First-principles data

- ordered Hf0.5Ti0.5Ge (space group P21/m, no. 11): PBE+SOC (remark: doubtful) electronic DOS in a window of about ±0.2 eV centered on the Fermi energy 0.256 states/eV per atom
- ZrN (space group P63/mmc): LDA (remark: doubtful) electronic DOS in a window of about ±0.2 eV centered on the Fermi energy 0.299 states/eV per atom, mean magnitude of the group velocity on the Fermi surface 5.879 10⁵ m/s
- Pd2InSn (space group P4/mmm): WC (remark: doubtful) electronic DOS in a window of about ±0.2 eV centered on the Fermi energy 0.323 states/eV per atom
- Ta-Ru compound TaRu3 (space group Pm-3m, no. 221): PBE electronic DOS in a window of about ±0.2 eV centered on the Fermi energy 1.150 states/eV per atom, mean magnitude of the group velocity on the Fermi surface 4.696 10⁵ m/s, Hill-averaged shear modulus GH 130.5 GPa, polycrystalline Young's modulus (Hill) 338.7 GPa, elastic constant C11 393.9 GPa, elastic constant C12 221.7 GPa
- SnPbGe2 (space group P-4m2), -0.5% biaxial strain in the (110) plane: PW91 (remark: doubtful) electronic DOS in a window of about ±0.2 eV centered on the Fermi energy 0.129 states/eV per atom
- VNbSe2S2 (space group P3m1): rev-vdW-DF2 electronic DOS in a window of about ±0.2 eV centered on the Fermi energy 0.610 states/eV per atom, DOS spin polarization near EF -1.25 %, highest spin moment of any atom 0.733 Bohr magnetons
- ZrReS3Te (space group P3m1, no. 156), (0001) plane strained biaxially by +2.4%, remaining dimensions unchanged: optB88-vdW electronic DOS in a window of about ±0.2 eV centered on the Fermi energy 0.740 states/eV per atom
- PbSi2 (lead silicide) (space group I4/mmm, no. 139), with the lattice vectors of SnSi2: PBEsol electronic DOS in a window of about ±0.2 eV centered on the Fermi energy 0.451 states/eV per atom
- Hg-In compound HgIn (space group R-3m, no. 166), (0001) biaxial strain, ε = +2.4%: LDA+SOC electronic DOS in a window of about ±0.2 eV centered on the Fermi energy 0.459 states/eV per atom, mean magnitude of the group velocity on the Fermi surface 12.05 10⁵ m/s
- Y-Hg compound YHg (space group Pm-3m, no. 221): PBEsol electronic DOS in a window of about ±0.2 eV centered on the Fermi energy 1.067 states/eV per atom, mean magnitude of the group velocity on the Fermi surface 3.502 10⁵ m/s, Hill-averaged shear modulus GH 28.46 GPa, polycrystalline Young's modulus (Hill) 75.71 GPa, elastic constant C11 97.32 GPa, elastic constant C12 62.71 GPa
- L12 scandium trialuminide, (001) biaxial strain, ε = +1.5%: LDA electronic DOS in a window of about ±0.2 eV centered on the Fermi energy 0.317 states/eV per atom, mean magnitude of the group velocity on the Fermi surface 7.353 10⁵ m/s, strain energy per atom 4.741 meV/atom, average in-plane stress (tensile positive) 3.006 GPa
- RhPt (space group R-3m), -3% biaxial strain in the (10-10) plane: PBEsol electronic DOS in a window of about ±0.2 eV centered on the Fermi energy 1.541 states/eV per atom, mean magnitude of the group velocity on the Fermi surface 4.521 10⁵ m/s, strain energy per atom 38.85 meV/atom, average in-plane stress (tensile positive) -15.11 GPa
- Au-In compound AuIn (space group P4/mmm, no. 123): PBE electronic DOS in a window of about ±0.2 eV centered on the Fermi energy 0.421 states/eV per atom
- chromium mononitride (space group P-6m2, no. 187), (11-20) biaxial strain, ε = +2.4%: PBEsol electronic DOS in a window of about ±0.2 eV centered on the Fermi energy 0.712 states/eV per atom, mean magnitude of the group velocity on the Fermi surface 3.285 10⁵ m/s
- Ag2AuCl3 (space group P-3m1): WC (remark: doubtful) electronic DOS in a window of about ±0.2 eV centered on the Fermi energy 0.045 states/eV per atom
- InGaO2 (space group P-6m2): PBE+D3(BJ) (remark: doubtful) electronic DOS in a window of about ±0.2 eV centered on the Fermi energy 0.090 states/eV per atom
- Ti2CuAl2 (space group R3m): PBEsol electronic DOS in a window of about ±0.2 eV centered on the Fermi energy 0.787 states/eV per atom, isotropically averaged Drude plasma energy 3.575 eV, intraband plasma energy for polarisation parallel to the basal plane 4.260 eV, free-carrier plasma energy in the c direction 1.429 eV, ⟨ρλ⟩ (orientational average) 15.43 10⁻¹⁶ Ω m², in-plane ρ0 × λ (⊥ c) 11.09 10⁻¹⁶ Ω m²
- Fe-Ir-Ni compound FeIrNi2 (space group Fm-3m, no. 225): r2SCAN (remark: doubtful) electronic DOS in a window of about ±0.2 eV centered on the Fermi energy 1.314 states/eV per atom, mean magnitude of the group velocity on the Fermi surface 3.287 10⁵ m/s
- Ni-Pd compound NiPd (space group R-3m, no. 166): PBEsol electronic DOS in a window of about ±0.2 eV centered on the Fermi energy 1.664 states/eV per atom, mean magnitude of the group velocity on the Fermi surface 2.820 10⁵ m/s, DOS spin polarization near EF -77.74 %, highest spin moment of any atom 0.866 Bohr magnetons
- Nb4CN3 (space group R-3m, no. 166), sheared by +3% between the [0001] and [1-100] axes: PBEsol electronic DOS in a window of about ±0.2 eV centered on the Fermi energy 0.418 states/eV per atom, strain energy per atom 6.095 meV/atom, shear component of the stress tensor 5.936 GPa
- SrTiSn2Si2 (strontium titanium tin silicide) (space group Amm2, no. 38): PBE electronic DOS in a window of about ±0.2 eV centered on the Fermi energy 0.731 states/eV per atom
- V6PdSi (space group Pm-3): PW91 electronic DOS in a window of about ±0.2 eV centered on the Fermi energy 1.710 states/eV per atom
- AlCu3 (space group Pmm2): rSCAN electronic DOS in a window of about ±0.2 eV centered on the Fermi energy 0.266 states/eV per atom
- WHfS2Te2 (space group P-6m2, no. 187), with the lattice vectors of WReS2Te2: r2SCAN+rVV10 electronic DOS in a window of about ±0.2 eV centered on the Fermi energy 0.437 states/eV per atom
- GeZrCSn (space group R3m, no. 160): LDA electronic DOS in a window of about ±0.2 eV centered on the Fermi energy 0.373 states/eV per atom, mean magnitude of the group velocity on the Fermi surface 7.165 10⁵ m/s
- NbMo2 (space group Fmmm): revTPSS electronic DOS in a window of about ±0.2 eV centered on the Fermi energy 0.543 states/eV per atom, mean magnitude of the group velocity on the Fermi surface 7.593 10⁵ m/s
- L12 Pd3Mn: PBEsol electronic DOS in a window of about ±0.2 eV centered on the Fermi energy 1.006 states/eV per atom, mean magnitude of the group velocity on the Fermi surface 3.224 10⁵ m/s, DOS spin polarization near EF -1.51 %, highest spin moment of any atom 3.722 Bohr magnetons [experiment: Pd3Mn (I4/mmm): ordered moment 4 μB (powder, for Mn, neutron diffraction)]
- Zr2InC MAX phase (space group P63/mmc, no. 194), (0001) biaxial strain, ε = +2%: LDA (remark: doubtful: the average over energy may be far from the value at the Fermi level itself, and can even change the other way) electronic DOS in a window of about ±0.2 eV centered on the Fermi energy 0.296 states/eV per atom
- GeSb2S4, sheet, on the lattice of GeSb2Se4: PBEsol (remark: doubtful) electronic DOS in a window of about ±0.2 eV centered on the Fermi energy 0.147 states/eV per atom
- ordered Ta0.4Nb0.6C (space group R-3m, no. 166), with the lattice vectors of Ta2Nb3N5: LAK electronic DOS in a window of about ±0.2 eV centered on the Fermi energy 0.335 states/eV per atom
- AuVCGe (space group R3m): PBEsol electronic DOS in a window of about ±0.2 eV centered on the Fermi energy 0.756 states/eV per atom, mean magnitude of the group velocity on the Fermi surface 2.804 10⁵ m/s
- InBNP (space group Cm, no. 8): PW91 electronic DOS in a window of about ±0.2 eV centered on the Fermi energy 0.174 states/eV per atom